r²SCAN run on Sn2AgAuPd (space group P3m1, no. 156) finished: average volume per atom = 21 Å³ per atom
EAM (force field) run on PtCo2 (space group Cm, no. 8) finished: average volume per atom = 12 Å³ per atom
r²SCAN+rVV10 run on LaInH6 (space group R-3m) finished: average volume per atom = 11 Å³ per atom
HSE06 run on CrLi3H6 (space group C2/m, no. 12) finished: average volume per atom = 8 Å³ per atom
r²SCAN run on Ge2Si2C (space group Imm2, no. 44) finished: average volume per atom = 17 Å³ per atom
r²SCAN run on SrPbPBr (space group R3m, no. 160) finished: average volume per atom = 32 Å³ per atom
PBEsol run on Sn6PtNi3Co2 (space group Pm, no. 6) finished: average volume per atom = 16 Å³ per atom
PBEsol run on MgAg2Cl2I2 (space group I4/mmm, no. 139), P = 1.5 GPa finished: average volume per atom = 26 Å³ per atom
HSE06 run on chalcopyrite CuBSe2, (100) plane strained biaxially by -0.5% finished: average volume per atom = 17 Å³ per atom
PET-OMat-S (machine-learned potential) run on BaPd2As2 (space group C2/m), at 3 GPa finished: average volume per atom = 21 Å³ per atom
PBEsol run on CoPtPdSi3 (space group P4mm) finished: average volume per atom = 13 Å³ per atom
MACE-MPA-0 (machine-learned potential) run on Al3AuIn3Ge2 (space group P-62m, no. 189), (10-10) plane strained biaxially by +1.2% finished: average volume per atom = 21 Å³ per atom
HSE06 run on ZnHgMg2Se3S (space group Cm, no. 8) finished: average volume per atom = 25 Å³ per atom
SevenNet-l3i5 (machine-learned potential) run on Co8W3Mn (space group P-4m2, no. 115) finished: average volume per atom = 12 Å³ per atom
PBEsol run on NiSr3Sb2O9 (space group P-3m1, no. 164) finished: average volume per atom = 13 Å³ per atom
r²SCAN+rVV10 run on C4H7N3Te2 (space group P2_1/c, no. 14) (remark: doubtful: the cells may differ in a second way, such as a distortion that only some of them made, so their differences needn't come from the stated change) finished: average volume per atom = 13 Å³ per atom
r²SCAN run on Al2NaLiSe4 (space group Amm2, no. 38) finished: average volume per atom = 25 Å³ per atom
OFR2 run on CrNb7 (space group I4/mmm, no. 139) finished: average volume per atom = 17 Å³ per atom
PBEsol run on SnPt7Ni (space group Imm2, no. 44) finished: average volume per atom = 15 Å³ per atom
r²SCAN run on Co14PtFe (space group Amm2, no. 38) finished: average volume per atom = 11 Å³ per atom
r²SCAN run on chromium(II) sulfide (space group P6_3/mmc, no. 194), (0001) plane strained biaxially by +1.2% finished: average volume per atom = 16 Å³ per atom [experimental value: unstrained CrS (P63/mmc): volume = 14.81 Å³/atom (diffraction)]
r²SCAN run on PtHfSr2O6 (space group C2/m, no. 12), P = 10 GPa finished: average volume per atom = 12 Å³ per atom
PBEsol run on tin telluride (space group I4_1md, no. 109) finished: average volume per atom = 31 Å³ per atom [experimental value: SnTe (Fm-3m): volume = 31.55 Å³/atom (diffraction)]
r²SCAN-L run on Cu3LuP2 (space group P-3m1, no. 164) finished: average volume per atom = 15 Å³ per atom
SCAN run on AlGa2InP4 (space group I-4, no. 82) finished: average volume per atom = 22 Å³ per atom
LDA run on Zn2Mn (space group P4/mmm, no. 123) (remark: not the ground state) finished: average volume per atom = 15 Å³ per atom
LDA run on Zn5Cu4Mn (space group P4/mmm, no. 123) finished: average volume per atom = 12 Å³ per atom
SevenNet-l3i5 (machine-learned potential) run on ZnPdLa (space group Pnma, no. 62), [001] axis strained uniaxially by +1% (remark: doubtful: it relaxed to a cell whose proportions differ from the given one's by over 8%) finished: average volume per atom = 22 Å³ per atom
r²SCAN+D3(BJ) run on C24H18N6 (space group P-1, no. 2) finished: average volume per atom = 10 Å³ per atom [experimental value: volume = 10.20 Å³/atom (298 K, diffraction)]
r²SCAN run on TiMnIrSn (space group F-43m) finished: average volume per atom = 15 Å³ per atom
PET-OMat-S (machine-learned potential) run on GeSi7C2 (space group Cm) finished: average volume per atom = 16 Å³ per atom
SevenNet-l3i5 (machine-learned potential) run on C38-type manganese aluminum germanide finished: average volume per atom = 15 Å³ per atom [experimental value: volume = 15.15 Å³/atom (diffraction)]